Calculated properties

Q: What does MACE-MPA-0 (machine-learned potential) give for orthorhombic TaNb2CN2 (space group Immm, orthorhombic) (+3% (001) biaxial strain)?
A: The energy relative to the unstrained cell is 21.52 meV/atom and the mean in-plane stress, positive in tension is 10.32 GPa.

Q: What does GGA-PBEsol give for tetragonal Pb2TiSnO6 (space group P4/mmm, tetragonal) (P = 10 GPa) (remark: doubtful)?
A: The mean electron mass is 0.68 m_e.

Q: What does r²SCAN give for Pd2Si (space group Fm-3m) (remark: without LO-TO splitting)?
A: The top optical phonon is 317 cm-1.

Q: What does GGA-PBEsol give for rhombohedral ZnCdHfGeO6 (space group R3, rhombohedral) (+1.5% (0001) biaxial strain)?
A: The calculated smallest direct gap is 2.133 eV.

Task: estimate the GGA-PBEsol result for TiSiN2O (space group Cc) (+2.4% biaxial strain in the (001) plane, other dimensions held).
Answer: energy relative to the unstrained cell 14.75 meV/atom and mean in-plane stress, positive in tension 6.962 GPa

Task: estimate the PBEsol+SOC result for a freestanding sheet of Zr2S3Se (remark: doubtful: it includes the strain energy of another functional's geometry).
Answer: energy of formation -1.50 eV/atom

Task: estimate the GGA-PBEsol result for rhombohedral Ti4MoN5 (space group R-3m, rhombohedral) (+3% [0001] uniaxial strain).
Answer: calculated band gap 0.00 eV

Q: What does PET-MAD-S 1.6 (machine-learned potential) give for B1 BaO?
A: The shear modulus (Hill average) is 40.95 GPa, the Young's modulus (Hill average) is 103.7 GPa, the elastic constant C11 is 130.8 GPa, the elastic constant C12 is 45.07 GPa, the elastic constant C44 is 39.72 GPa and the Poisson's ratio (Hill average) is 0.266.
Experiment gives BaO (Fm-3m) a shear modulus of 36.7 GPa, a C11 of 126 GPa, a C12 of 49 GPa, a C44 of 33.7 GPa (experimental value quoted from Madelung's handbook) and a Poisson's ratio of 0.282 (rock salt, 280 K, adiabatic, Hill average of single-crystal constants, ultrasonic pulse).